We ran r2SCAN on KNaGa3 (I4/mmm) and found that its volume is 25 Å³ per atom. When a 2D form of TiTaS2Te2 (C2/m) (2 layers) is calculated with LDA, the work function is 4.9 eV. When Mn3FeTe4 (P-3m1) is calculated with PBEsol, the magnetic moment is 1.5 μB per atom. In the lab, BeS (F-43m) shows a band gap of 5.5 eV. When zinc-blende beryllium sulfide (F-43m) is calculated with GW (G0W0@PBE), the computed band gap is 4.4 eV. We ran PBEsol on the (001) surface of lead fluoride (P4_12_12) (10.0 Å film) and found that its ionization energy is 6.3 eV. When the (010) surface of Ga5P4As (Cm) (5.9 Å film) is calculated with WC, the ionization energy is 5.4 eV. When a neutral aluminum-on-vanadium antisite defect (Al_V) (site 1 of 3) in TiV3Al2C2 (P3m1) (32-atom cell) is calculated with PBEsol, the density of states within about 0.4 eV of the Fermi level is 0.480 states/eV per atom. We ran PBEsol on the (001) surface of FeB-type titanium monosilicide (7.4 Å film) and found that its work function is 4.1 eV. When aluminum thiophosphate (I-4) is calculated with r2SCAN, the lattice constant a is 5.591 Å and the lattice constant c is 8.709 Å. When ScHfCu2 (P4/mmm) is calculated with rev-vdW-DF2, the volume is 17 Å³ per atom. When substitutional mercury on the aluminum site (Hg_Al) in Sc3InAlN5 (R3m) (1 in 4) is calculated with r2SCAN, the largest spin moment on one atom is 0.121 μB. We ran RPBE on a sheet of Si2AsP (remark: doubtful) and found that its ionization energy is 5.6 eV. We ran PBE+D3(BJ) on the (10-11) surface of magnesium metasilicate ilmenite (11.7 Å film) and found that its electron affinity is 2.1 eV. We ran PBE+D3(BJ) on a 2D form of Ga2TeSe (R3m) (2 layers) and found that its mean distance to the nearest neighbour is 2.512 Å, its height between the outermost atoms is 13.01 Å and its mean spacing of the layers is 8.119 Å. We ran PBEsol on a neutral vacancy on the aluminum sublattice (V_Al) in In2GaAlO6 (R3) (40-atom cell) and found that its net spin moment of the cell is 3 μB and its largest spin moment on one atom is 0.283 μB. Experimentally, undoped Si3N4 (P31c) has an optical gap of 5.6 eV (powder, diffuse reflectance edge). We ran HSE06@PBE on substitutional antimony on the silicon site (Sb_Si) (site 2 of 2) in α-silicon nitride (1 in 12) and found that its computed widest gap near the Fermi level is 1.962 eV, its computed gap between filled and empty levels is 1.107 eV, its net spin moment of the cell is 0.998 μB and its largest spin moment on one atom is 0.196 μB.